Calculated properties

| Compound | Symmetry | System | experiment | Method | Remark | Result |
|---|---|---|---|---|---|---|
| AsFSe | P2_1 | - | - | rMS-RPBEl | - | me* 0.54 m0 |
| PtSe4W | C2/m | - | - | DFT-LDA | - | density of states within about 0.2 eV of the Fermi energy 0.511 states/eV per atom |
| Ag3Cu3Ga2 | Pmmm | - | - | DFT (PBEsol) | - | K0 127 GPa |
| ordered YGa0.5Al0.5N2 | C2/m | +0.5% uniaxial deformation along [010] | - | hybrid DFT (HSE06) | - | V/N 11.6 Å³ per atom |
| AlCo8Ga4Mn3 | Pm-3m | - | - | DFT (r2SCAN) | - | V/N 11.6 Å³ per atom |
| Cd4Se4SnTe | R3m | - | - | BEEF-vdW | - | density of states within about 0.2 eV of the Fermi energy 0.137 states/eV per atom |
| Cu3Ni4Zn | I4/mmm | -2.4% (100) biaxial strain, out-of-plane dimension fixed | - | DFT (r2SCAN) | doubtful: the average over energy may be far from the value at the Fermi level itself, and can even change the other way | density of states within about 0.2 eV of the Fermi energy 1.062 states/eV per atom |
| ordered InTe0.5Se0.5 | P3m1 | - | - | BEEF-vdW | - | V/N 36.4 Å³ per atom |
| C12H12N2Te2 | P-1 | 3 GPa | - | r2SCAN+D3(BJ) | doubtful: the cell isn't fully relaxed | reciprocal of the direction-averaged inverse hole effective mass 0.884 m0 |
| InFeRh4Al2 | P4/mmm | - | - | MACE-MPA-0 (machine-learned potential) | not the ground state | V/N 14.5 Å³ per atom |
| SrCrO2 | P4/mmm | +1% biaxial strain in the (100) plane | - | DFT (r2SCAN) | - | largest single-site spin moment (m_max) 3.376 μ_B; energy relative to the unstrained structure 1.871 meV per atom; average in-plane stress (tensile positive) 2.430 GPa |
| In3SrZn | I4mm | - | - | HSEsol | - | calculated VBM–CBM gap 0.00 eV |
| Li7NbO6 | R3 | - | - | DFT (r2SCAN) | - | reciprocal of the direction-averaged inverse hole effective mass 1.263 m0 |
| CuFeNb3 | Fmmm | biaxial ε∥ = -2.25%, (001) plane | - | SCAN+rVV10 | - | density of states within about 0.2 eV of the Fermi energy 1.073 states/eV per atom |
| KTiSe2 | C2/c | on the lattice of RbTiSe2 | - | DFT (r2SCAN) | doubtful | me* 1.86 m0 |
| La2PPt8 | Amm2 | +0.8% uniaxial deformation along [100] | - | PET-OMAD-S (machine-learned potential) | - | energy relative to the unstrained structure 0.613 meV per atom; uniaxial stress (tension positive) 1.322 GPa |
| Al3Hf3Ni2Rh | P-62m | - | - | DFT (PBEsol) | - | V/N 15.8 Å³ per atom |
| ordered HfGe0.5Si0.5O4 | I-4 | biaxial ε∥ = +1%, (001) plane | - | DFT (r2SCAN) | - | V/N 10.1 Å³ per atom |
| Se6Ti2W | P-6m2 | - | - | PBEsol+DMFT | - | largest screened d-shell local moment in the paramagnetic phase 0.074 μ_B; max. instantaneous d moment 1.482 μ_B; mass enhancement m*/m 1.081 |
| IrSnSe4 | P2/m | - | - | r2SCAN+D3(BJ) | - | K0 57 GPa |
| scheelite-type O4VY | - | - | O4VY (I41/amd): volume = 13.28 Å³/atom (diffraction) | SevenNet-0 (machine-learned potential) | - | V/N 12.2 Å³ per atom |
| H6NiPb | R-3m | - | - | DFT (PBEsol) | - | me* 0.27 m0 |
| C6H16Al2Cl4N2 | P-1 | 0.5 GPa | - | HSE06+D3(BJ) | - | calculated minimum direct band gap 7.272 eV; reciprocal of the direction-averaged inverse hole effective mass 2.583 m0 |
| CdI3Na | R-3 | biaxial ε∥ = -1%, (0001) plane | - | PET-OMat-S (machine-learned potential) | - | V/N 37.8 Å³ per atom |
| CuPbSc | P-62m | biaxial ε∥ = -1.6%, (10-10) plane | - | DFT (PBEsol) | - | density of states within about 0.2 eV of the Fermi energy 0.194 states/eV per atom; energy relative to the unstrained structure 5.016 meV per atom; average in-plane stress (tensile positive) -2.498 GPa |
| AgCrRh2 | P4/mmm | in the MgCrRh2 lattice | - | DFT (PBEsol) | - | net spin moment 0.38 μB per atom |
| Co3FeNi3 | P6_3/m | -3.6% (0001) biaxial strain, out-of-plane dimension fixed | - | rVV10 | - | net spin moment 1.29 μB per atom |
| Al2Fe3Si | P-3m1 | - | - | DFT-LDA | doubtful: it includes the strain energy of another functional's geometry | E_f -0.46 eV per atom |
| AsCu3S4 | P-43m | +1% uniaxial deformation along [001] | - | DFT (r2SCAN) | - | density of states within about 0.2 eV of the Fermi energy 0.273 states/eV per atom; energy relative to the unstrained structure 0.283 meV per atom; uniaxial stress (tension positive) 0.588 GPa |
| Ca2CeIn9 | I4/mmm | - | - | DFT (PBEsol) | - | mass density 6.998 g/cm3; average distance from each atom to its closest neighbor 3.264 Å; cell length a 6.561 Å; unit-cell parameter c 27.64 Å; average of the 12 shortest interatomic distances from the Ce site 3.275 Å |
| Li3MgPd18W2 | I4mm | - | - | HSE03 | - | density of states within about 0.4 eV of the Fermi energy 0.591 states/eV per atom |
| CdSSe5Zn5 | P3m1 | -2.4% uniaxial deformation along [11-20] | - | DFT (PBEsol) | - | me* 0.10 m0 |